| Crystal | Space group | System | Method | Remark | Result | measured |
|---|---|---|---|---|---|---|
| GaAl5N6 | P3m1 | - | hybrid DFT (HSE06) | - | theoretical bandgap 4.8 eV | - |
| SrMgHfTiO6 | F-43m | at 4 GPa | DFT (PBEsol) | - | theoretical smallest valence-to-conduction band gap at the same k-point 1.726 eV | - |
| demicheleite-(Br) (BiSBr) | Pnma | - | PBE+D3(BJ) | - | average volume per atom 27 Å3/atom | volume 26.00 Å³/atom (diffraction) |
| Sr2PbSnO6 | Fm-3m | - | DFT (r2SCAN) | - | ΔH_f -2.2 eV/atom | - |
| CuAu-type NiPt | - | - | rSCAN | - | DOS near E_F (about ±0.2 eV) 1.079 states/eV per atom; mean Fermi velocity ⟨v_F⟩ 4.041 10⁵ m/s; spin polarization around the Fermi energy -64.54 %; largest atomic spin magnetic moment 0.992 Bohr magnetons | Ni0.5Pt0.5 (alloy, Fm-3m): ordered moment 0.28 μB (for Ni, magnetic diffuse neutron scattering) |
| CdZnSSe | P3m1 | -2.4% [0001] uniaxial strain, lateral dimensions fixed | PET-OMat-S (machine-learned potential) | without LO-TO splitting | highest Γ-point phonon frequency 275 cm^-1 | - |
| Zr4MoC5 | R-3m | uniaxial [0001] strain of +1.6% | DFT (PBEsol) | - | average volume per atom 12 Å3/atom | - |
| ZrSi2N4 | Pm | - | DFT (LDA) | doubtful: the k-points may have missed a band edge, or a crossing of bands | electron band mass 1.06 m₀ | - |
| MnPdTi2O6 | R3 | lattice fixed to that of MnNiTi2O6 | DFT (PBEsol) | - | total magnetic moment per atom 0.3 Bohr magnetons per atom | - |
| Cs2SnBrClI4 | I4mm | +3% equibiaxial strain in (001), other strain components zero | DFT (PBEsol) | - | theoretical bandgap 0.5 eV | - |
| Na2TaO3 | C2/m | - | HSEsol | - | theoretical bandgap 1.7 eV | - |
| NiAl2 | Immm | - | LAK | - | DOS near E_F (about ±0.2 eV) 0.264 states/eV per atom; mean Fermi velocity ⟨v_F⟩ 7.499 10⁵ m/s | - |
| MoCrS2Se2 | P3m1 | -1.2% biaxial strain in the (0001) plane | rev-vdW-DF2 | doubtful: the gap is so narrow that the bands may be inverted | hole conductivity effective mass (directional harmonic mean) 2.006 m₀ | - |
| rhombohedral BiFeO3 | R3c | - | DFT (r2SCAN) | - | theoretical smallest valence-to-conduction band gap at the same k-point 1.873 eV | - |
| ordered AlP0.8As0.2 | Imm2 | uniaxial [100] strain of -3% | DFT (PBEsol) | - | hole conductivity effective mass (directional harmonic mean) 0.407 m₀; E_strain 7.461 meV/atom; tension-positive uniaxial stress -3.810 GPa | - |
| AgLi3H8N4 | I-4 | +3% equibiaxial strain in (001), other strain components zero | revPBE | - | electron band mass 0.53 m₀ | - |
| CoPt3SiGe3 | Pm | - | DFT (PBEsol) | - | theoretical bandgap 0.0 eV | - |
| Mn2CoNiGe2 | P-6m2 | -1.5% biaxial strain in the (0001) plane, other dimensions held | DFT (PBEsol) | - | nearest-neighbor distance averaged over all atoms 2.369 Å; smallest first-neighbour distance of manganese 2.528 Å; largest Mn–ligand distance in the first coordination shell 2.624 Å | - |
| TaNbAsP | Imm2 | -1.2% biaxial strain in the (010) plane | SevenNet-0 (machine-learned potential) | - | E_strain 2.472 meV/atom; mean biaxial stress (tension positive) -1.980 GPa | - |
| ordered W0.25Mo0.75 | Pmma | - | PET-MAD-S 1.6 (machine-learned potential) | without LO-TO splitting | highest Γ-point phonon frequency 225 cm^-1 | - |
| WMo3S3Se5 | P3m1 | - | GFN1-xTB (tight binding) | doubtful: it relaxed to a cell whose proportions differ from the given one's by over 8% | average volume per atom 19 Å3/atom | - |
| cubic TiC | - | - | DFT (PBEsol) | - | C44 171.0 GPa; Hill-averaged Poisson ratio 0.214; polycrystalline longitudinal sound velocity 10.15 km s⁻¹; S-wave velocity of the polycrystalline material 6.119 km s⁻¹; Debye temperature (elastic) 938.1 K | C44 175 GPa (cubic, single crystal, 298 K), Poisson's ratio 0.19 (face centered cubic), longitudinal speed of sound 10.12 km/s (ceramic, ultrasonic pulse-echo), transverse speed of sound 6.1 km/s (ceramic, 96% dense, pulse-echo ultrasonic), Debye temperature 860 K (calorimetric) |
| alpha-cristobalite SiO2 | - | - | hybrid DFT (HSE06) | - | theoretical bandgap 7.3 eV | SiO2 (amorphous, fused silica): band gap 9.0 eV (298 K) |
| YHfCoNi | Pmc21 | +2.4% uniaxial strain along [100] | DFT (PBEsol) | - | average volume per atom 17 Å3/atom | - |